Formula  Space group  System  Method  Remark  Average volume per atom [Å^3/atom]  expt.
K4STe  R-3m  -  r2SCAN  -  39.6  -
ilmenite-type NaNbO3  R-3  -  vdW-DF-cx  -  13.0  volume = 12.83 Å³/atom (diffraction)
RuMg<sub>2</sub>H<sub>6</sub>  Fm-3m  -  PBEsol  -  7.9  -
Ga<sub>2</sub>LiRbS<sub>4</sub>  I-4  -  r2SCAN  -  23.8  -
ZrHfO<sub>4</sub>  Cmmm  at 3 GPa  r2SCAN  -  12.5  -
Ta<sub>2</sub>BiInO<sub>8</sub>  P-1  (001)-plane biaxial strain: -1.6%  PBEsol  -  12.4  -
PtPdS<sub>2</sub>  Pmmm  -  r2SCAN  -  18.8  -
Zr<sub>4</sub>Ti<sub>2</sub>N<sub>3</sub>  Cm  -  PBEsol  -  14.3  -
Zr<sub>4</sub>CN  Cmmm  (010)-plane biaxial strain: +2%  PBEsol  -  16.6  -
V<sub>2</sub>Hf<sub>2</sub>CN<sub>3</sub>  P4/mmm  -  r²SCAN-L  doubtful  10.6  -
SnFeRuZr  F-43m  -  MACE-MPA-0 (machine-learned potential)  -  16.2  -
CoSrO<sub>6</sub>I  P312  -  SevenNet-l3i5 (machine-learned potential)  -  13.7  -